Computed values

Compound, Symmetry, Case, expt., Functional, Result
NbMoO4, Cmmm, -, -, DFT (PBE), average DOS within approximately ±0.2 eV of the Fermi level 0.583 states/eV per atom
tetragonal Ti₃Ta₂Co₄Cu, "P4mm, no. 99", -, -, DFT (PBEsol), formation enthalpy -0.23 eV/atom
rhombohedral Hf₂Zr₂N₃, "R3m, no. 160", biaxially strained by -2.25% in the (101̄0) plane, -, AM05, average DOS within approximately ±0.2 eV of the Fermi level 0.501 states/eV per atom
marcasite FeS2, Pnnm, +1.6% uniaxial strain along [001], unstrained FeS2 (Pnnm): volume 13.61 Å³/atom (diffraction), DFT-LDA, V/N 12.9 Å^3/atom
PtNi4, R-3m, -, -, rVV10, average DOS within approximately ±0.2 eV of the Fermi level 1.613 states/eV per atom; spin polarisation in the vicinity of the Fermi level -76.79 %; highest spin magnetic moment among all atomic sites 0.746 Bohr magnetons
monoclinic ordered Zr₀.₆Ti₀.₄N, "C2/m, no. 12", biaxially strained by -4.5% in the (100) plane, -, rev-vdW-DF2, calculated Eg 0.00 eV
rhombohedral ordered CaZr₀.₅Ti₀.₅O₃, "R3m, no. 160", -, -, SevenNet-0 (machine-learned potential), lowest optical phonon frequency at Γ (imaginary shown as negative) -201.9 cm⁻¹
AgCrTe2, P-3m1, -, -, PET-OMat-S (machine-learned potential), lowest optical phonon frequency at Γ (imaginary shown as negative) 58.12 cm⁻¹
monoclinic Fe₃Co₂Pd₅, "C2/m, no. 12", -, -, DFT (PBE), calculated Eg 0.00 eV
rock-salt LiCl, Fm-3m, -, "electronic permittivity 2.7 (table mostly at 300 K), refractive index 1.662 (at 589.3 nm, immersion method)", DFT-LDA, mean clamped-ion dielectric constant 3.101; orientationally averaged refractive index in the long-wavelength limit 1.761; refractive index difference ne − no 0.000
hexagonal ordered Sn₀.₂₅Ge₀.₇₅, "P6̄m2, no. 187", biaxially strained by +2% in the (0001) plane, -, DFT (PBEsol), strain energy 7.824 meV atom⁻¹; avg. in-plane stress (+ = tension) 2.520 GPa
InGa4Sb5, R3m, -1% biaxial strain in the (0001) plane, -, DFT (PBEsol), V/N 29.3 Å^3/atom